Simulation summary

r²SCAN predicts that Hf3ZrCN2 (R3m) has a length of lattice vector a of 3.236 angstrom and a lattice parameter c of 31.82 angstrom.

GGA-PBEsol gives Mn substituting for Ir (14-fold site) in MgTi2CrIr2Al2 (P-4m2) (1 in 8) a length of lattice vector a of 4.303 angstrom, a lattice parameter c of 6.133 angstrom, a mean distance between the dopant and its 14 nearest neighbours of 2.813 angstrom and an atomic volume change ΔΩ/Ω0 of -0.405 %.

r²SCAN predicts that ScV2Ga4 (I4/mmm) has a length of lattice vector a of 6.449 angstrom, a lattice parameter c of 5.150 angstrom, a mass density of 6.602 g/cm3, a nearest-neighbor distance averaged over all atoms of 2.594 angstrom and a shortest nearest-neighbor distance of 2.566 angstrom. Experiment gives it a = 6.432, c = 5.216 Å (experimental value quoted from Grin et al.).

r²SCAN predicts that InGa4AlSb6 (P2) has a length of lattice vector a of 6.210 angstrom, a unit cell dimension b of 6.208 angstrom and a lattice parameter c of 9.821 angstrom.

GGA-PBEsol predicts that monoclinic wolframite scandium orthoniobate has a length of lattice vector a of 4.808 angstrom, a unit cell dimension b of 5.664 angstrom and a lattice parameter c of 5.072 angstrom.

r²SCAN gives BaYAu2 (P4/mmm) a length of lattice vector a of 3.733 angstrom and a lattice parameter c of 7.739 angstrom.

GGA-PBEsol predicts that Mg substituting for In in Au3InBi2 (C2/m) (1 in 6) has a length of lattice vector a of 7.681 angstrom, a unit cell dimension b of 13.58 angstrom, a lattice parameter c of 5.514 angstrom, a mean distance between the dopant and its 6 nearest neighbours of 2.820 angstrom and an atomic volume change ΔΩ/Ω0 of -0.288 %.

HSE gives bismuth on the zinc site in KZnB3O6 (P-1) (sublattice concentration 1/4) a length of lattice vector a of 7.005 angstrom, a unit cell dimension b of 6.905 angstrom, a lattice parameter c of 7.100 angstrom, a mean distance between the dopant and its 4 nearest neighbours of 2.416 angstrom and an atomic volume change ΔΩ/Ω0 of 2.907 %.

r²SCAN predicts that Y4InSnC2 (P-6m2) has a length of lattice vector a of 3.625 angstrom and a lattice parameter c of 16.01 angstrom.

r²SCAN gives Y substituting for La in LaCu4In (F-43m) (12.5% Y) a length of lattice vector a of 7.340 angstrom, a mean distance between the dopant and its 16 nearest neighbours of 3.027 angstrom and an atomic volume change ΔΩ/Ω0 of -0.910 %.

HSE predicts that C substituting for O (6-fold site) in Ba3SrTa2O9 (P-3m1) (3.7% C) has a length of lattice vector a of 5.973 angstrom, a lattice parameter c of 7.586 angstrom, a mean distance between the dopant and its 2 nearest neighbours of 2.296 angstrom and an atomic volume change ΔΩ/Ω0 of 0.873 %.

r²SCAN predicts that tin on the gallium site in Hf2Zn2Ga (P4/mbm) (sublattice concentration 1/6) has a length of lattice vector a of 6.491 angstrom, a lattice parameter c of 4.141 angstrom, a mean distance between the dopant and its 4 nearest neighbours of 2.629 angstrom and an atomic volume change ΔΩ/Ω0 of 1.291 %.